DFT results

CoAl6 in Immm
functional: DFT-PBE
calculated band gap: 0.00 eV

Na2AgAuTeSe in Pmm2
functional: PET-MAD-S 1.6 (machine-learned potential)
volume: 23.8 Å³/atom

InGaSe₂ in P3̄m1
functional: PBE+D3(BJ)
hole mass (harmonic mean over directions): 0.138 m_e
shear modulus (Hill average): 16.03 GPa
Young's modulus (Hill average): 40.42 GPa
elastic constant C11: 73.96 GPa
elastic constant C12: 22.40 GPa

calcium sulfide (CaS) in F4̄3m, S-site P, site fraction 1/16
functional: WC
calculated widest gap near the Fermi level: 2.428 eV
calculated gap between filled and empty levels: 0.000 eV
experimental value: undoped CaS (Fm-3m): band gap 4.4 eV

MgAu₂PbSn₂(112̄0) surface in R3m, 6.9 Å thick film
functional: DFT-r2SCAN
remark: doubtful: it includes the strain energy of another functional's geometry
surface energy: 0.66 J/m2

Ta, (110) film, about 14 Å thick, with Mo for the outermost Ta
functional: DFT-r2SCAN
work function: 4.45 eV

InGa₂Al₂Sb₅(112̄0) surface in R3m, 6.6 Å thick film
functional: DFT-PBE
electron affinity: 4.54 eV

Ni4AgCuSn2 in R-3m
functional: DFT-PBE
lattice constant a: 4.302 Å
lattice constant c: 21.20 Å

ZrTiSi₂(0 1 0) surface in Pmc2₁, 5.2 Å thick film
functional: DFT-PBE
work function: 3.92 eV

tetragonal lead(II) oxide, two-dimensional crystal, 2 layers thick
functional: GLLB-SC
calculated smallest direct gap: 4.168 eV
experimental value: bulk PbO (P4/nmm): smallest direct gap 2.84 eV (300 K, optical absorption)

Zr2CS MAX phase in P63/mmc, neutral C-on-S antisite, 32-atom cell, from the pure elements
functional: MACE-MPA-0 (machine-learned potential)
defect formation energy: 3.40 eV

LuSc₂N₃(101̄0) surface in P3̄m1, 11.2 Å thick film
functional: DFT-PBEsol
density of states within about 0.2 eV of the Fermi level: 0.241 states/eV per atom

HfZrSi₂ in P2₁/m
functional: PW91
remark: doubtful: it includes the strain energy of another functional's geometry
energy of formation: -0.87 eV/atom

hafnium(IV) nitride (Hf₃N₄) in I4̄3d, neutral vacant Hf site, 28-atom simulation cell, N-rich chemical potentials
functional: DFT-PBEsol
defect formation energy: 8.53 eV

γ''-iron mononitride(1 1 0) surface, 16.2 Å thick film
functional: RPBE
remark: doubtful: it includes the strain energy of another functional's geometry
surface energy: 1.64 J/m2

V2CSi in R-3m, (11-20) surface, 4.3 Å film
functional: DFT-r2SCAN
mean distance to the nearest neighbour: 2.062 Å
distance between the film's outermost nuclei: 2.940 Å
shortest distance between two atoms: 1.945 Å